First-principles data

HSE06@PBE run on CdZn2SSe2 [P3m1], under an applied pressure of 0.5 GPa finished: calculated smallest direct gap = 2.249 eV
LDA run on CuIn2Se3Br [P1], uniaxial strain ε = -1% along [100] finished: calculated band gap = 0.51 eV
PBE run on MgCo3Ni3Sn6 [Cmm2] finished: net magnetization = 0.10 μB per atom
MACE-MPA-0 (machine-learned potential) run on CaAl2PbO6 [P4/mmm] finished: elastic constant C44 = 66.81 GPa, Hill-averaged Poisson ratio = 0.296, speed of sound (longitudinal, polycrystalline) = 5.943 km s⁻¹, polycrystalline transverse sound velocity = 3.198 km s⁻¹, Debye temperature Θ_D from the average sound velocity = 477.4 K
PBE+D3(BJ) run on BiNbBr8 [C2/m], ε_biax = +1.5% in the (001) plane, all other strains zero finished: average nearest-neighbor distance = 2.604 Å, shortest Bi–X distance (X in the first shell) = 2.756 Å, longest center-to-vertex distance in the Bi coordination polyhedron = 2.933 Å
PBEsol run on ordered PbSi0.25Ge0.75 [Pm] finished: density of states within about 0.2 eV of the Fermi energy = 0.359 states/eV per atom
r2SCAN+D3(BJ) run on ZB indium monoarsenide, +2.4% isotropic strain within the (111) plane (remark: without LO-TO splitting) finished: ω_max(Γ) = 210 cm⁻¹; vs expt.: unstrained InAs (zincblende, F-43m): highest zone-centre phonon = 217.4 cm⁻¹ (300 K, polarized micro-Raman)
SCAN run on Ba2MgIrO6 [Fm-3m], under an applied pressure of 20 GPa (remark: not the ground state) finished: net magnetization = 0.00 μB per atom
MACE-MPA-0 (machine-learned potential) run on Cu2MgSi2O6 [R-3] finished: lowest zone-center optical phonon frequency (negative if imaginary) = 83.90 cm⁻¹
PBE run on ordered MoSe0.5Te1.5 [P-6m2], ε_biax = +1% in the (0001) plane, all other strains zero finished: calculated smallest direct gap = 0.492 eV
GFN1-xTB (tight binding) run on Ti2CN [R-3m], +0.75% isotropic strain within the (0001) plane finished: volume = 9.6 Å³ per atom
PBE run on TaWCo6 [P-6m2] (remark: doubtful: it includes the strain energy of another functional's geometry) finished: formation energy from the elements = -0.11 eV/atom
PBE run on CuSiSb2 [P4/mmm] (remark: without LO-TO splitting) finished: ω_max(Γ) = 109 cm⁻¹
PBE run on InBC [P-6m2] finished: volume = 12.5 Å³ per atom
PBE+D3(BJ) run on ordered Ta0.5Nb0.5S2 [P-3m1], uniaxial strain ε = -1.2% along [1-100] finished: strain averaged over the two transverse directions = 0.206 %
LDA run on CrCuInAl [P4mm] (remark: not the ground state) finished: calculated band gap = 0.00 eV
PBEsol run on Pt2Cu3 [R-3m] finished: density of states within about 0.2 eV of the Fermi energy = 0.480 states/eV per atom
WC run on La2FeAlO6 [P4/mmm] finished: density of states within about 0.2 eV of the Fermi energy = 0.259 states/eV per atom, spin polarization ratio near the Fermi energy = -57.38 %
r2SCAN+rVV10 run on Ni2Sb2S3Se3 [R3] finished: formation energy from the elements = -0.23 eV/atom
r²SCAN run on TaNb2VO10 [Pm], +2% uniaxial strain along [010] finished: longest center-to-vertex distance in the V coordination polyhedron = 2.005 Å, strain averaged over the two transverse directions = -0.572 %
MACE-MPA-0 (machine-learned potential) run on AuNi3Sn4 [C2/m] finished: compression modulus = 93 GPa
MACE-MPA-0 (machine-learned potential) run on ordered Mg0.2Zn0.8O [P6_3mc] finished: formation energy from the elements = -1.81 eV/atom
PBE+D3(BJ) run on Mg2PI [P3m1] finished: volume = 29.1 Å³ per atom
PBE run on NbWSi2 [Pmmm], under an applied pressure of 3 GPa finished: volume = 15.0 Å³ per atom
rigid-ion Morse (force field) run on Ba6SiGeO10 [I-42m], -1% isotropic strain within the (110) plane finished: volume = 17.1 Å³ per atom
PBEsol run on LiMnPO4 [P-42c] finished: net magnetization = 0.71 μB per atom
PBE0@PBE run on HfWO5 [Pmn2_1], +1% isotropic strain within the (010) plane finished: calculated band gap = 2.91 eV
PBEsol run on dihafnium sulfide [P6_3/mmc], -0.8% isotropic strain within the (0001) plane finished: volume = 18.6 Å³ per atom
TPSS run on Ru3Al [Immm] finished: density of states within about 0.2 eV of the Fermi energy = 0.905 states/eV per atom, mean Fermi velocity ⟨v_F⟩ = 3.232 10⁵ m/s
PBE run on potassium trifluorochromate(II) [C2/m], -1.6% isotropic strain within the (001) plane finished: calculated band gap = 0.30 eV
LDA run on YPt5 [P6/mmm] (remark: doubtful: it includes the strain energy of another functional's geometry) finished: formation energy from the elements = -0.66 eV/atom
PBEsol run on ordered Ge1.5Si1.5N4 [R3], -3.6% isotropic strain within the (0001) plane finished: lattice parameter a = 9.070 Å, cell length c = 5.895 Å, ρ = 4.913 g/cm^3, average nearest-neighbor distance = 1.744 Å, shortest N–X distance (X in the first shell) = 1.718 Å, longest center-to-vertex distance in the N coordination polyhedron = 1.846 Å